Calculated properties

Crystal  Space group  System  Functional  Remark  Highest-frequency Γ mode without LO–TO splitting [cm^-1]  experiment
lanthanum zirconium indium carbide La₃Zr₃In₂C₂  P4̄m2, No. 115  -  MACE-MPA-0 (machine-learned potential)  without LO-TO splitting  443  -
Ag2Sc2TeSe3  Fmm2  -  MACE-MPA-0 (machine-learned potential)  without LO-TO splitting  232  -
hcp Li  -  +2% uniaxial strain along [11-20]  optB88-vdW  without LO-TO splitting  320  -
tungsten oxide WO₃  P4̄2₁m, No. 113  +0.5% uniaxial strain along [110]  DFT-PBEsol  without LO-TO splitting  1034  -
GeCSi₁₀  Cm, No. 8  +1.12% shear strain between [010] and [001]  DFT (r2SCAN)  without LO-TO splitting  683  -
rutile (TiO₂)  -  -  rigid-ion Morse (force field)  without LO-TO splitting  882  highest zone-centre phonon = 828 cm⁻¹ (300 K, polarised Raman)
Al₃PAs₂  I4̄m2, No. 119  -  DFT-PBEsol  without LO-TO splitting  424  -
Bi2RuScO6  P4/mmm  -  SevenNet-l3i5 (machine-learned potential)  without LO-TO splitting  775  -
Ge₅Si  P3m1, No. 156  at 1 GPa  GFN1-xTB (tight binding)  without LO-TO splitting  327  -
SnSb2Te4  -  sheet  DFT-PBEsol  without LO-TO splitting  170  -
MoMnNi₂ intermetallic  P4/mmm, No. 123  -  SevenNet-0 (machine-learned potential)  not the ground state; doubtful: it relaxed to a cell whose proportions differ from the given one's by over 8%; without LO-TO splitting  229  -
lanthanum lutetium aluminum oxide LaLuAl₂O₆  R32, No. 155  -  DFT (LDA)  without LO-TO splitting  782  -
BN  Fmm2, No. 42  -0.75% biaxial strain in the (010) plane  GFN1-xTB (tight binding)  without LO-TO splitting  1301  unstrained BN (hexagonal, AA' stacking, P63/mmc): highest zone-centre phonon = 1366 cm⁻¹ (Raman spectroscopy)
GaGeInO4  R3m  -  SevenNet-0 (machine-learned potential)  without LO-TO splitting  615  -
ZrAgZnC2  I-4m2  at 1.5 GPa  DFT-PBE  without LO-TO splitting  621  -
strontium calcium ruthenium oxide SrCaRu₂O₆  I4̄2m, No. 121  -  SevenNet-0 (machine-learned potential)  without LO-TO splitting  552  -